Simulation summary

According to DFT-PBE, hexagonal dicobalt germanide in P6$_3$/mmc, no. 194 (pressurized to 2 GPa) has a lattice constant a of 3.989 Å, a lattice constant c of 4.986 Å, a density of 9.209 g/cm³, a mean distance to the nearest neighbour of 2.366 Å, a shortest distance from Co to its first shell of neighbours of 2.303 Å and a longest distance from Co to its first shell of neighbours of 2.619 Å. Experiment gives Co2Ge (P63/mmc) at ambient pressure a = 3.914, c = 5.004 Å (X-ray diffraction). Experiment gives Co2Ge (hexagonal, P63/mmc) at ambient pressure a density of 8.91 g/cm³ (theoretical). At the DFT-PBEsol level, InScN$_2$ in P3m1, no. 156 (under biaxial strain of +1% in the (0001) plane) shows a lattice constant a of 3.571 Å, a lattice constant c of 5.383 Å, a density of 5.246 g/cm³, a mean distance to the nearest neighbour of 2.116 Å, a shortest distance from N to its first shell of neighbours of 2.096 Å and a longest distance from N to its first shell of neighbours of 2.183 Å.